First-principles data

According to r2SCAN meta-GGA, ordered Hf0.5Zr0.5N (No. 187) (+2.25% (10-10) biaxial strain) (remark: doubtful) has an average Fermi velocity of 4.725 10⁵ m/s.
According to DFT-LDA, L21 TiCo2Sn has an average Fermi velocity of 2.009 10⁵ m/s and a maximum site-projected spin moment of 0.869 μ_B. Experiment gives it an ordered moment of 1.03 μB (for Co, Moment per Co).
At the r2SCAN meta-GGA level, TaSi (No. 194) (at 3 gigapascals) (remark: doubtful) shows an average Fermi velocity of 4.130 10⁵ m/s.
At the DFT (PBE) level, TiCo2Hg (No. 225) shows an average Fermi velocity of 2.765 10⁵ m/s, a Voigt–Reuss–Hill shear modulus of 48.52 GPa, an isotropic Young's modulus in the Voigt–Reuss–Hill (VRH) scheme of 133.0 GPa, an elastic tensor component C11 of 208.2 GPa, an elastic tensor component C12 of 152.5 GPa and an elastic tensor component C44 of 70.43 GPa.